Calculated properties

| Formula | Space group | System | Method | Remark | Computed band gap [eV] | measured |
|---|---|---|---|---|---|---|
| wurtzite-derived zinc silicon nitride | - | +5.4% shear, axes [001] and [100] | MS1 | doubtful: the cell may not be fully relaxed | 3.53 | - |
| TlInBi₂S₄ | R3̄m | 2/2 superlattice | HSE06 | - | 0.49 | - |
| Cs₂RbScF₆ | Fm3̄m | - | TM | - | 6.77 | - |
| MgCd₂WO₆ | R3 | at 5 GPa | r2SCAN | - | 3.08 | - |
| WRu2Zn | Fm-3m | at 2.5 GPa | HSE06 | - | 0.00 | - |
| ZrRhCoAl | F4̄3m | - | HSE06 | not the ground state | 0.00 | - |
| La₂AgCd₃ | P6̄m2 | at 1.5 GPa | PBEsol | - | 0.00 | - |
| Sb₂Se₂Te | R3̄m | - | LDA | - | 0.00 | - |
| CaMg₂AsP | P3̄m1 | 2/2 superlattice | GLLB-SC | - | 2.75 | - |
| Sc₂BAlN₄ | P3m1 | - | HSE06 | - | 3.70 | - |
| Rb₂LiIrBr₆ | P3̄m1 | - | GW (G₀W₀@PBE) | - | 3.44 | - |
| CuGeAs₂ | I4̄2d | - | PBEsol | - | 0.00 | - |
| NaTlS₂ | R3̄m | - | revTPSS | - | 0.88 | - |
| Mg₂PdGa₃ | Pmm2 | - | rMS-RPBEl | - | 0.00 | - |
| BeCN₂ | I4̄m2 | under uniaxial strain of -2% in the [001] direction | MN15-L | - | 4.26 | - |
| ordered SrPdAuSi₁.₅Ge₀.₅ | C2 | - | PBEsol | - | 0.00 | - |
| AgAlSiS4 | I-4 | - | LDA | - | 2.47 | - |
| AuAl | P213 | on the lattice of PtAl | HISS | - | 0.00 | unstrained AuAl (phase not stated): band gap = 0 eV (metallic, no gap) |
| NaInSe₂ | P3̄m1 | - | HISS | - | 2.32 | - |
| ordered ZnGe₀.₅Si₀.₅N₂ | I4̄ | -1% biaxial strain parallel to (001) | LDA | - | 2.88 | - |
| ordered MgSn₀.₅Ge₀.₅O₃ | R3 | - | HSE06 | - | 5.01 | - |
| tungsten monohydride | P6₃/mmc | biaxially strained by -4.5% in the (0001) plane, cell otherwise fixed | HISS+SOC | - | 0.00 | - |
| ordered Ga₀.₅Al₀.₅As₀.₅Sb₀.₅ | R3m | biaxially strained by -3% in the (0001) plane, cell otherwise fixed | HSE06 | - | 0.42 | - |
| ZrTiMo | P3m1 | - | PBEsol | - | 0.00 | - |
| Ni₂Li | P3̄m1 | - | HSE06 | - | 0.00 | - |
| CsNaSeF₆ | P312 | +2% biaxial strain parallel to (0001) | DD-r2SCANH | - | 8.56 | - |
| MnCr2Se4 | P-1 | - | AM05 | - | 0.00 | - |
| CaLaIrCu | P3m1 | - | HSE06 | - | 0.00 | - |
| NbMoAs₂ | P3m1 | - | r2SCAN | - | 0.00 | - |
| In₃Ga₂N₄As | R3m | under uniaxial strain of +2.25% in the [0001] direction | r2SCAN+SOC | - | 0.00 | - |
| MgHg4STe4 | I-4m2 | at 6 GPa | MGGAC | - | 1.15 | - |
| WSSe | R3m | +0.5% biaxial strain parallel to (0001) | B3LYP | - | 1.91 | WSSe (R3m): optical gap = 1.77 eV (film, 1 layer, 295 K, micro-photoluminescence peak) |